Q: What does LDA give for As2 Ga2 In1 P1 (space group No. 44) (biaxial ε_∥ = -3%, (001) plane)?
A: The volume per atom is 22 A^3/atom.

Q: What does r²SCAN give for C1 N2 Nb2 Ta1 (space group No. 44) (biaxial ε_∥ = +3%, (001) plane)?
A: The volume per atom is 11 A^3/atom.

Q: What does PET-OMat-S (machine-learned potential) give for Hf1 N4 Nb2 Ta1 (space group No. 156) (P3m1 chemical order, 10% hetero-pairs)?
A: The volume per atom is 11 A^3/atom.

Q: What does WC give for orthorhombic molybdenum hemicarbide?
A: The volume per atom is 12 A^3/atom.

Q: What does MACE-MPA-0 (machine-learned potential) give for I1 Mg1 N1 Zn1 (space group No. 160) (pressurized to 16 GPa)?
A: The volume per atom is 15 A^3/atom.

Task: estimate the EAM (force field) result for Al2 Cu1 Ni1 (space group No. 10) (remark: doubtful: it relaxed to a cell whose proportions differ from the given one's by over 8%).
Answer: volume per atom 14 A^3/atom

Task: estimate the PBEsol result for As2 Ga1 In2 Sb1 (space group No. 8) (biaxial ε_∥ = +0.8%, (100) plane).
Answer: volume per atom 29 A^3/atom

Q: What does PBE give for Co6 Li1 P4 (space group No. 187)?
A: The volume per atom is 11 A^3/atom.

Task: estimate the PBE result for Ba2TiSnO6 (space group P4/mmm) (-1% biaxial strain in the (001) plane).
Answer: volume per atom 14 A^3/atom

Q: What does PBEsol give for cadmium(II) carbonate (CdCO3) (space group No. 62)?
A: The volume per atom is 11 A^3/atom.
Measurements on CdCO3 (R-3c) find a volume of 11.39 Å³/atom (diffraction).

Task: estimate the PET-OMAD-S (machine-learned potential) result for AgAu3S2 (space group C2/m).
Answer: volume per atom 21 A^3/atom

Task: estimate the r²SCAN result for RuNi (space group P4/mmm) (+3% uniaxial strain along [100]).
Answer: volume per atom 12 A^3/atom

Task: estimate the revPBE+D3 result for Ca1 O2 Zn1 (space group No. 156).
Answer: volume per atom 15 A^3/atom

Q: What does r²SCAN give for rutile-type iron difluoride?
A: The volume per atom is 12 A^3/atom.
Experimentally, it has a volume of 12.16 Å³/atom (diffraction).

Task: estimate the rev-vdW-DF2 result for bcc elemental lithium.
Answer: volume per atom 21 A^3/atom
In the lab, Li (Im-3m) shows a volume of 21.61 Å³/atom (293 K, diffraction).

Q: What does PBEsol give for Ni1 Sb1 Y1 (space group No. 216)?
A: The volume per atom is 21 A^3/atom.
In experiments on it, the volume is 20.96 Å³/atom (diffraction).

Q: What does WC give for Ca1 Li1 Sb1 (space group No. 129)?
A: The volume per atom is 25 A^3/atom.

Q: What does PBE+D3(BJ) give for Al3 As2 P1 (space group No. 119)?
A: The volume per atom is 22 A^3/atom.

Task: estimate the PBE result for Hf2 Mg1 O6 Zn1 (space group No. 146).
Answer: volume per atom 12 A^3/atom

Q: What does PET-MAD-S 1.6 (machine-learned potential) give for Cd1 Hg1 S2 (space group No. 8) (+1% axial strain in the [100] direction)?
A: The volume per atom is 26 A^3/atom.

Task: estimate the MACE-MPA-0 (machine-learned potential) result for Ag1 Ni2 Sn1 (space group No. 225).
Answer: volume per atom 15 A^3/atom

Q: What does MACE-MPA-0 (machine-learned potential) give for Ni3AgBi (space group P-6m2)?
A: The volume per atom is 17 A^3/atom.

Task: estimate the MACE-MPA-0 (machine-learned potential) result for cadmium metastannate (CdSnO3) (space group No. 12).
Answer: volume per atom 14 A^3/atom

Task: estimate the AM05 result for O6 Sr2 Ti1 Zr1 (space group No. 123).
Answer: volume per atom 13 A^3/atom

Task: estimate the rigid-ion Morse (force field) result for zirconium titanate (ZrTiO4) (space group No. 11) (pressurized to 15 GPa) (remark: doubtful: it relaxed to a cell whose proportions differ from the given one's by over 8%).
Answer: volume per atom 11 A^3/atom

Q: What does WC give for BeTe (space group F-43m)?
A: The volume per atom is 22 A^3/atom.

Q: What does PBE give for Al1 Ga1 Ti2 (space group No. 47) (biaxial ε_∥ = -2%, (001) plane)?
A: The volume per atom is 16 A^3/atom.

Task: estimate the PET-OMAD-S (machine-learned potential) result for cinnabar-type mercury(II) telluride.
Answer: volume per atom 30 A^3/atom
As measured, HgTe (F-43m) has a volume of 33.70 Å³/atom (diffraction).

Q: What does SevenNet-0 (machine-learned potential) give for LiVAsO5 (space group Pnma) (-0.75% uniaxial strain along [100])?
A: The volume per atom is 12 A^3/atom.
When unstrained LiVAsO5 (Pnma) is measured, the volume is 11.39 Å³/atom (diffraction).

Q: What does LDA give for GaAl2N3 (space group Immm) (+1.6% uniaxial strain along [100])?
A: The volume per atom is 9 A^3/atom.

Task: estimate the MACE-MPA-0 (machine-learned potential) result for cubic perovskite potassium bismuthate (pressurized to 2 GPa).
Answer: volume per atom 16 A^3/atom

Task: estimate the PBEsol result for Ge2 Pd3 Pt1 Si2 (space group No. 6) (+0.5% axial strain in the [100] direction).
Answer: volume per atom 15 A^3/atom